CaCl₆Ti in R-3, #148
functional: HSE06
ΔE_f: -1.95 eV atom⁻¹

HfSb in R3m, #160
functional: SCAN
remark: doubtful: it includes the strain energy of another functional's geometry
relative total energy (P63/mmc phase taken as zero): 51.60 meV per atom

Hg₂Mg₄SeTe₅ in P3m1, #156
functional: BEEF-vdW
computed bandgap: 0.23 eV

In₂Ni₃PdZr₂ in P-4m2, #115
functional: HSE06
bulk modulus: 150 GPa

scheelite-type LuVO4 in I41/a, +1.5% shear strain between [001] and [100]
functional: PBEsol
remark: doubtful: the differences between the cells may be largely numerical noise or rounding
electron effective mass: 2.07 mₑ

Cl₆InPbSc in P312, #149
functional: r²SCAN
electron effective mass: 3.59 mₑ

Mg₃O₈Si₂Sn in C2/m, #12
functional: r²SCAN
cell volume per atom: 12.0 Å³ per atom

Mo₇Ti in Cmmm, #65, -3% biaxial strain parallel to (100), zero out-of-plane strain
functional: r²SCAN
electronic DOS in a window of about ±0.2 eV centered on the Fermi energy: 0.630 states/eV per atom
strain energy per atom: 57.29 meV per atom
mean biaxial stress (tension positive): -20.25 GPa

HfS₂Se₂Zr in Pm, #6
functional: N12
remark: doubtful: it includes the strain energy of another functional's geometry
energy relative to the Cm ordering: -0.024 meV per atom

Se₂SnZn in P6₃mc, #186
functional: evGW0@r2SCAN
computed minimum vertical band gap: 1.342 eV

In7PAs4Sb2 in R3m, +4.5% biaxial strain in the (10-10) plane, other dimensions held
functional: PBEsol
strain energy per atom: 40.93 meV per atom
mean biaxial stress (tension positive): 4.465 GPa

AsGa₃N₅Sb₃ in P3m1, #156, external pressure of 3 GPa
functional: r2SCAN+D3(BJ)
electronic DOS in a window of about ±0.4 eV centered on the Fermi energy: 0.213 states/eV per atom

CuFe₂IO₆ in R3, #146
functional: CHGNet 0.3.0 (machine-learned potential)
remark: not the ground state
cell volume per atom: 11.6 Å³ per atom

Cd2Hg2Te3S in P1, -3% uniaxial strain along [001]
functional: r²SCAN
cell volume per atom: 32.6 Å³ per atom

PdAg2Se in Cmcm
functional: PBEsol
electronic DOS in a window of about ±0.2 eV centered on the Fermi energy: 0.148 states/eV per atom

Rh5Mn in P4/mmm
functional: SevenNet-0 (machine-learned potential)
remark: doubtful: it relaxed to a cell whose proportions differ from the given one's by over 8%
G_Hill: 67.00 GPa
VRH Young's modulus: 181.0 GPa
C11: 276.2 GPa
C12: 122.6 GPa
C13: 199.9 GPa
C33: 239.5 GPa

AuPd₁₂Sn₃ in P4/mmm, #123
functional: MACE-MPA-0 (machine-learned potential)
C44: 66.97 GPa
Poisson's ratio (Hill): 0.342
polycrystalline longitudinal sound velocity: 4.268 km s⁻¹
polycrystalline shear wave velocity: 2.090 km s⁻¹
θ_D from the mean sound velocity: 274.3 K

FeNiPt₂ in Pmmm, #47
functional: rVV10
net magnetization: 1.07 μ_B/atom

PbHg3SSe3 in P3m1, -4.5% biaxial strain in the (0001) plane
functional: PET-MAD-S 1.6+D3(BJ) (machine-learned potential)
strain energy per atom: 26.32 meV per atom
mean biaxial stress (tension positive): -3.080 GPa

GeO₆PbSe in P312, #149, +1.5% uniaxial deformation along [0001]
functional: HSE06
computed bandgap: 3.51 eV

L10 FeNi in P4/mmm, #123
functional: r²SCAN
cell volume per atom: 11.2 Å³ per atom
measured: volume = 11.49 Å³/atom (diffraction)

AsIn₆N₅ in P31m, #157, -0.8% uniaxial deformation along [11-20]
functional: GFN1-xTB (tight binding)
cell volume per atom: 18.4 Å³ per atom

BrCuITl in P3m1, #156
functional: PET-OMat-S (machine-learned potential)
cell volume per atom: 36.7 Å³ per atom

Au2CuSbS4 in I-42m
functional: HSE06
electronic DOS in a window of about ±0.2 eV centered on the Fermi energy: 0.055 states/eV per atom